* TiS (titanium(II) sulfide) (space group No. 187), under uniaxial strain of +1% in the [0001] direction: PBE volume 15.0 Å³/atom; vs expt.: unstrained TiS (R-3m): volume 14.86 Å³/atom (diffraction)
* CdZn3O4 (space group P1), P1 order with 42% unlike pairs: MACE-MPA-0+D3(BJ) (machine-learned potential) volume 13.2 Å³/atom
* ZrN (zirconium mononitride) (space group No. 194): PBE volume 12.1 Å³/atom; vs expt.: ZrN (Fm-3m): volume 11.99 Å³/atom (diffraction)
* Zn₂HfSnO₆ (space group No. 14), (010) plane strained biaxially by +1.5%: MACE-MPA-0 (machine-learned potential) volume 11.7 Å³/atom
* HfVNbN₃ (space group No. 44), P = 16 GPa: PBEsol volume 9.8 Å³/atom
* HfMoN₂ (space group No. 187), P = 9 GPa: LAK volume 10.9 Å³/atom
* H₃TeCCl₃ (space group No. 14): r2SCAN+D3(BJ) volume 18.5 Å³/atom; vs expt.: volume 18.84 Å³/atom (diffraction)
* BiGa₂AlN₄ (space group No. 6): PBEsol volume 13.2 Å³/atom
* NaCu₃O₂ (space group No. 166), P = 2.5 GPa: PET-OMAD-S (machine-learned potential) volume 13.9 Å³/atom
* InAl₃P₂As₂ (space group No. 25), (010) plane strained biaxially by -1.5%: MACE-MPA-0 (machine-learned potential) volume 22.9 Å³/atom
* Se2MoO9 (space group Cmmm): PET-OMat-S (machine-learned potential) volume 13.4 Å³/atom
* In₂GaAlS₆ (space group No. 187): PET-OMAD-S (machine-learned potential) volume 20.7 Å³/atom
* HfZrSi2S8 (space group I-4m2): MACE-MPA-0 (machine-learned potential) volume 21.4 Å³/atom
* dolomite-type SrB2SnO6 (space group R-3), +1% biaxial strain in the (0001) plane: PBE volume 12.4 Å³/atom; vs expt.: unstrained SrB2SnO6 (R-3): volume 11.82 Å³/atom (diffraction)
* CoNi2Cu (space group P3m1): MACE-MPA-0 (machine-learned potential) volume 11.1 Å³/atom
* TaSi₂CGe₂ (space group No. 44): PET-OMat-S (machine-learned potential) volume 17.8 Å³/atom
* WPH (space group No. 187): rev-vdW-DF2 volume 11.3 Å³/atom
* ZrNbN₂ (space group No. 187), (0001) plane strained biaxially by +0.5%: PBEsol volume 11.1 Å³/atom
* NaVO₂ (space group No. 12), (100) plane strained biaxially by +2.4%: PET-OMat-S (machine-learned potential) volume 11.4 Å³/atom
* α-boron suboxide, under uniaxial strain of -4.5% in the [0001] direction: PBEsol volume 7.0 Å³/atom; vs expt.: unstrained B6O (R-3m): volume 7.34 Å³/atom (diffraction)
* Pb₃ZrTi₂O₉ (space group No. 99), (001) plane strained biaxially by +1%: PBEsol volume 13.2 Å³/atom
* FeOsBi₂I₂ (space group No. 10): PBEsol volume 23.8 Å³/atom
* rock-salt germanium monotelluride: PW91 volume 27.0 Å³/atom; vs expt.: volume 26.81 Å³/atom (diffraction)
* CuScO₂ (copper scandium oxide) (space group No. 187): rigid-ion Morse (force field) volume 11.1 Å³/atom; vs expt.: CuScO2 (P63/mmc): volume 12.78 Å³/atom (11 K, diffraction)